Computed values

crystal & symmetry & system & method & V/N [A^3/atom] & measured \\
\hline
ordered AlP$_{0.2}$As$_{0.6}$Sb$_{0.2}$ & R3m & - & PET-OMat-S (machine-learned potential) & 24.2 & - \\
Cd5 Mg1 S4 Te2 & P3m1 & - & PBEsol & 27.2 & - \\
Li2TlAlSe4 & I-4 & -2% biaxial strain in the (001) plane & MS2 & 24.6 & - \\
NbTiN & P31m & - & optB88-vdW & 12.9 & - \\
ordered In$_{0.5}$Al$_{1.5}$NAs & Cm & - & PBEsol & 16.6 & - \\
alpha-cristobalite GaPO$_4$ & - & - & GAM & 14.9 & volume 13.89 Å³/atom (diffraction) \\
Au1 Ca2 Sn1 & P4/mmm & - & r2SCAN & 25.7 & - \\
Cu2 Ta1 & I4/mmm & - & r2SCAN & 13.7 & - \\
Ni1 Pt7 & Fm$\bar{3}$m & +1% biaxial strain in the (001) plane & MACE-MPA-0 (machine-learned potential) & 15.3 & - \\
SrRu2O6 & P-31m & -1.6% biaxial strain in the (10-10) plane & r2SCAN+rVV10 & 13.1 & - \\
Cd2 Mg1 S6 Zn3 & P1 & - & PBEsol & 21.4 & - \\
K2HfH6 & P-62m & - & TM & 12.1 & - \\